DFT results

## trigonal platinum telluride (PtTe2) (P-3m1)
rev-vdW-DF2 results
V/N: 25.1 A^3/atom
experiment: volume 24.43 Å³/atom (diffraction)

## GaAl7N8 (Cm), Zn on Al's site
r2SCAN, against HSE06's band edges results
acceptor CTL w.r.t. VBM: 1.23 eV
depth ΔE of the deepest defect level from the closer of E_c and E_v: 1.23 eV
photon energy ħω_max at the maximum of the defect emission band: 3.51 eV
classical capture barrier height in the configuration coordinate diagram: 6.39 eV